| crystal | space group | system | method | calculated smallest direct gap [eV] | experiment |
|---|---|---|---|---|---|
| La2GeBr2 | - | 2D slab, biaxially strained in plane by +1.6% | HSE06@PBE | 1.030 | - |
| LuAlZr2O7 | Imma | - | r²SCAN0 | 3.657 | - |
| InGaAlN3 | P3m1, no. 156 | - | PBE+D3(BJ) | 0.800 | - |
| SmSI-type HfNCl | - | +1% (0001) biaxial strain | DFT (LDA) | 2.374 | unstrained HfNCl (R-3m): smallest direct gap = 4.0 eV (powder, optical spectroscopy) |